Computed values

Crystal	Symmetry	Case	measured	Theory	Remark	Result
Sr2HfRuO6	I4/m	Cl substituting for O (6-fold site), x_Cl = 16.7%	-	r²SCAN	-	total magnetization of the cell 1 Bohr magnetons; max. atomic spin moment ms 0.792 Bohr magnetons
In5GaAlN7	Cm	Si substituting for N (site 2 of 7), 1 in 21	-	HSEsol	doubtful	total magnetization of the cell 0.500 Bohr magnetons; max. atomic spin moment ms 0.068 Bohr magnetons
delta-tungsten mononitride	P-6m2	-	formation enthalpy = -24.5 kJ/mol, or -0.127 eV/atom (δ, WC-type, 298 K)	GGA-PBEsol	-	E_form -0.29 eV per atom
GaAlO3(11-20) surface	R-3	9.8 Å thick film	GaAlO3 (alloy, R-3c): band gap = 6.45 eV (film, XPS energy-loss onset)	HSE06@PBE	-	computed bandgap energy 4.08 eV
germanium	-	P substitutional, 1 out of 32	-	GGA-PBEsol	-	energy of substitution 0.57 eV
L12 Pt3Zn(111) surface	Pm-3m	6.7 Å thick film	-	GGA-PBE	-	average DOS within approximately ±0.2 eV of the Fermi level 0.972 states/eV per atom
Ga5P3As2(11-20) surface	R3m	7.9 Å thick film	-	PBE0	-	electron affinity (EA) 3.46 eV
La4SeSO12	C2	-	-	HSE06@PBE	-	computed bandgap energy 5.63 eV
SbSeI	Pnma	S substituting for I, 1 in 8	undoped SbSeI (Pnma): optical gap = 1.63 eV (optical absorption)	r2SCANh	doubtful: the k-mesh, or the interpolation on it, may be too coarse	computed largest Eg near the Fermi energy 1.599 eV; total magnetization of the cell 0.500 Bohr magnetons; max. atomic spin moment ms 0.110 Bohr magnetons
Zr4CN3(010) surface	C2/m	8.1 Å thick film	-	r²SCAN	-	average DOS within approximately ±0.2 eV of the Fermi level 0.407 states/eV per atom
alumina	R3m	Zn substituting for Al (5-fold site), 1 out of 14	-	r²SCAN	doubtful	total magnetization of the cell 0.926 Bohr magnetons
zinc oxide(10-10) surface	-	11.2 Å thick film	electron affinity = 4.6 eV (single crystal, (10-10) face, sputtered and annealed, extrapolated to time zero after annealing, ARUPS)	GGA-PBE	-	electron affinity (EA) 4.78 eV
InGa3Se3S	P3m1	neutral Se-on-S antisite, 32-atom cell	-	PBE+D3(BJ)	-	average outward displacement of the defect's nearest neighbors 0.048 Å; maximum host-atom displacement 0.049 Å
Ga4SeS3	Cm	2D sheet, 2L	-	r2SCAN+D3(BJ)	doubtful	ionization potential (IP) 6.11 eV
GeSc2Se2Te2(100) surface	Imm2	11.2 Å thick film	-	GGA-PBE	-	ionization potential (IP) 4.63 eV
Cu2Al3(10-10) surface	P-3m1	3.6 Å thick film	-	LDA	doubtful: it includes the strain energy of another functional's geometry	surface energy 1.77 J m-2
NiAs-type nickel bismuthide(11-20) surface	-	6.2 Å thick film	-	GGA-PBEsol	-	surface energy 1.01 J m-2
SnSi5Ge2C4	Pm	-	-	SCAN	doubtful: it includes the strain energy of another functional's geometry	mixing enthalpy with respect to Pm SnSi5Ge6 and Pm SnSi5C6 393.1 meV per atom
K3Na2Cl5	Immm	-	-	HSE06@PBE	-	computed bandgap energy 6.39 eV
Pb4TeSSe2(110) surface	P4mm	6.1 Å thick film	-	r²SCAN	-	ionization potential (IP) 4.41 eV
Na3ScCl6(010) surface	P21/c	14.4 Å thick film	-	r²SCAN	doubtful: it includes the strain energy of another functional's geometry	surface energy 0.33 J m-2
TaWS4	Cm	-	-	LDA	-	average DOS within approximately ±0.2 eV of the Fermi level 0.389 states/eV per atom
In2GaAs3(100) surface	I-4m2	6.3 Å thick film	-	PW91	-	ionization potential (IP) 4.88 eV
GaAl3O6	Cm	P substituting for O (site 1 of 6), 1 out of 18	-	GGA-PBEsol	-	energy of substitution 6.88 eV